MgZnSe2 [#156] by PET-OMat-S (machine-learned potential) → B_0 49 GPa
TiSnS4 [#82] by PET-OMAD-S (machine-learned potential) → B_0 13 GPa
Zr3MoAl2N2 [#156] by MACE-MPA-0 (machine-learned potential) → B_0 137 GPa
CrB-type CaSi by DFT (PBEsol) → B_0 57 GPa
La3YN [#221] by r2SCAN meta-GGA → B_0 53 GPa
RuAgCu2 [#156] by PET-OMAD-S (machine-learned potential) → B_0 174 GPa
zinc-blende BAs, biaxial ε_∥ = +1%, (001) plane by DFT (PBEsol) → B_0 133 GPa; vs measured: unstrained BAs (zinc blende, F-43m): bulk modulus 148 GPa
RbO3Cl [#160] by MACE-MPA-0 (machine-learned potential) (remark: doubtful: it relaxed to a cell whose proportions differ from the given one's by over 8%) → B_0 20 GPa
NbCu2Al [#225] by PET-OMAD-S (machine-learned potential) → B_0 147 GPa
InAuPdSn [P3m1] by DFT (PBEsol) → B_0 106 GPa
brucite (MgH2O2), biaxial ε_∥ = +3%, (0001) plane by PBE+D3(BJ) → B_0 47 GPa; vs measured: unstrained MgH2O2 (P-3m1): bulk modulus 42 GPa (quasi-hydrostatic compression)
zinc-blende BP [#216], biaxial ε_∥ = +0.75%, (110) plane by DFT (PBEsol) → B_0 161 GPa; vs measured: unstrained BP (zinc blende, F-43m): bulk modulus 174 GPa (powder, 300 K, XRD in diamond anvil cell)
HgMg2S3 [#156] by DFT (PBEsol) → B_0 59 GPa
Zr2N2S [#164] by DFT (PBEsol) → B_0 170 GPa
AlBN2 [#160] by DFT (PBEsol) → B_0 253 GPa
Na2LiF3 [#71] by DFT (PBEsol) → B_0 55 GPa